DFT (PBEsol) run on (112̄0) theta-TaN surface, 10.2 Å thick film finished: surface energy = 3.46 J/m²
DFT (PBE) run on hexagonal Mo₃InSe₃ (P6₃/m) finished: lattice constant a = 9.106 Å, lattice constant c = 4.512 Å; vs experiment: a = 8.854, c = 4.493 Å (hexagonal quasi-1D chain structure, X-ray diffraction)
DFT (LDA) run on (001) rutile VO₂ surface (P4₂/mnm), 6.8 Å thick film finished: mean distance to the nearest neighbour = 1.817 Å, distance between the film's outermost nuclei = 5.452 Å, shortest distance between two atoms = 1.752 Å
DFT (r2SCAN) run on tetragonal Co₉S₈ (I4/mmm), Cu_Co defect (6-fold site), 1 in every 18 substituted finished: lattice constant a = 6.937 Å, lattice constant c = 9.794 Å, mean distance from the doped site to its 6 nearest neighbours = 2.429 Å, change in volume per atom = 2.691 %